Computed values

## RuZrTe in P4/nmm, No. 129
DFT (r2SCAN) results
volume per atom: 23.5 A^3/atom

## SeO2 in P2_12_12_1, No. 19
r2SCAN+D4 results
volume per atom: 14.7 A^3/atom
lab value: SeO2 (P42/mbc): volume = 14.65 Å³/atom (173 K, diffraction)

## Cs3YI6 in P21/c
PBE0 results
volume per atom: 55.0 A^3/atom

## Hf7Pt8Sn4Sb4 in I-4m2
r2SCAN+rVV10 results
volume per atom: 21.8 A^3/atom

## Cs3C8 in R-3m, No. 166
r2SCAN+rVV10 results
volume per atom: 29.8 A^3/atom

## Mo16RuMg7O56 in P1, No. 1
hybrid DFT (HSE06) results
volume per atom: 16.1 A^3/atom

## Pt3Ni2 in P-1, No. 2
DFT (r2SCAN) results
volume per atom: 13.7 A^3/atom

## α-MoCs2O4 in Pnma, No. 62
r2SCAN+U results
volume per atom: 23.2 A^3/atom
lab value: volume = 23.15 Å³/atom (diffraction)